DFT results

Compound & Space group & System & Method & Remark & Result & experimental value \\
\hline
TiMo2Sb & Ama2 & - & DFT-PBEsol & - & K$_{0}$ 207 GPa & - \\
ordered Sn$_{0.4}$Si$_{0.6}$ & R$\bar{3}$m, No. 166 & - & DFT-r2SCAN & doubtful: the gap is so narrow that the bands may be crossed or inverted & calculated lowest direct bandgap 0.124 eV & - \\
TiAl3-type TaPt$_{3}$ & - & - & SCAN+rVV10 & - & mean atomic volume 15.1 A^3/atom & TaPt3 (Pmmn): volume 15.39 Å³/atom (diffraction) \\
Cu$_{2}$GaZn$_{3}$ & P$\bar{4}$m2, No. 115 & - & DFT-PBEsol & - & lowest optical phonon frequency at Γ (imaginary shown as negative) 76.42 cm^-1; phonon resistivity ρ$_{ph}$ perpendicular to c at T = 300 K 6.062 micro-ohm cm; ρ$_{c}$ (phonon-limited, 300 K) 6.519 micro-ohm cm; e-ph coupling constant 0.471; electron mean free path at 300 K 12.43 nm & - \\
CoSi & Immm & +1.12% shear strain between [010] and [001] & DFT (LDA) & - & density of electronic states g(E) within roughly 0.2 eV on either side of the Fermi level 0.554 states/eV per atom; avg. Fermi velocity v$_{F}$ 3.064 10⁵ m/s & - \\
TiPt$_{5}$ & Cmmm, No. 65 & - & DFT-r2SCAN & - & lowest optical phonon frequency at Γ (imaginary shown as negative) 91.79 cm^-1 & - \\
MgTaCu$_{2}$ & P4/mmm, No. 123 & at the lattice parameters of MgTaRu$_{2}$ & DFT-r2SCAN & - & density of electronic states g(E) within roughly 0.2 eV on either side of the Fermi level 0.508 states/eV per atom; avg. Fermi velocity v$_{F}$ 4.721 10⁵ m/s & - \\
delafossite silver indium oxide & - & under uniaxial strain of -2.4% in the [1$\bar{1}$00] direction & DFT-HSE06 & - & lowest optical phonon frequency at Γ (imaginary shown as negative) 80.55 cm^-1 & - \\
BaCaPtO3 & C2/m & - & DFT-PBEsol & - & calculated E$_{gap}$ 0.77 eV & - \\
ordered Cd$_{0.75}$Zn$_{0.25}$O & P$\bar{4}$3m, No. 215 & -1% (110) biaxial strain & MACE-MPA-0+D3(BJ) (machine-learned potential) & - & lowest optical phonon frequency at Γ (imaginary shown as negative) 66.27 cm^-1 & - \\
Ca$_{2}$Al$_{3}$SnGe$_{4}$ & Cm, No. 8 & - & DFT-HSE06 & - & calculated E$_{gap}$ 0.00 eV & - \\
Cu2CdPbS2Se2 & Fmm2 & - & SevenNet-l3i5 (machine-learned potential) & - & formation energy -0.31 eV per atom & - \\